DFT results

At the DFT (PBE) level, the Pd-Au compound PdAu (#166) (biaxially strained by +1.2% in the (101̄0) plane) shows a calculated VBM–CBM gap of 0.0 eV.
According to r2SCAN+rVV10, the Ti-Nb-Ru compound TiNb₃Ru₄ (#65) has a calculated VBM–CBM gap of 0.0 eV.
According to DFT (PBE), ScBN2 (P3m1) (at 5 GPa) has a calculated VBM–CBM gap of 2.0 eV.
At the DFT (PBE) level, C2 Ge2 Si3 Ta1 (#156) (pressure: 12 GPa) shows a calculated VBM–CBM gap of 0.0 eV.
At the HSE06@PBE level, NaNbS₂ (sodium niobium sulfide) (#194) shows a calculated VBM–CBM gap of 1.0 eV.
At the r2SCAN+D3(BJ) level, SnMgO₂ (tin magnesium oxide) (#99) (pressure: 2 GPa) shows a calculated VBM–CBM gap of 1.4 eV.
When AlN (2H, P63mc) at ambient pressure is measured, the band gap is 6.2 eV (direct). According to DFT-LDA, AlN (aluminum nitride) (pressure: 12 GPa) has a calculated VBM–CBM gap of 4.5 eV.
According to r2SCAN+SOC, Sn₇Si₃ (tin silicide) (#44) (biaxially strained by -2% in the (001) plane) has a calculated VBM–CBM gap of 0.0 eV.
According to HSE06@PBE, scheelite-type NaO₄I (biaxially strained by -1.5% in the (001) plane) has a calculated VBM–CBM gap of 3.9 eV.
At the DFT-LDA level, MgIr₂O₄ (magnesium iridium oxide) (#227) shows a calculated VBM–CBM gap of 1.0 eV.
At the r2SCAN meta-GGA level, TaTiWMo (Pmmn) (+3% uniaxial strain along [100]) shows a calculated VBM–CBM gap of 0.0 eV.
In the lab, SrO (Fm-3m) shows a band gap of 5.7 eV. At the GW (G0W0@PBE) level, rock-salt SrO (#225) shows a calculated VBM–CBM gap of 4.9 eV.
According to HSE06@PBE, Cs1 F13 P4 (#82) (uniaxial ε_[001] = -2.25%, ε_⊥ = 0) has a calculated VBM–CBM gap of 6.3 eV.
According to DFT (PBE), Zr₅NbN₆ (zirconium niobium nitride) (#164) (at the lattice parameters of Ti₅NbN₆) has a calculated VBM–CBM gap of 0.0 eV.
According to AM05, Sc₄GaN₅ (scandium gallium nitride) (#166) has a calculated VBM–CBM gap of 0.3 eV.
At the HSE06@PBE level, Pb4 S1 Se3 (#221) shows a calculated VBM–CBM gap of 0.7 eV.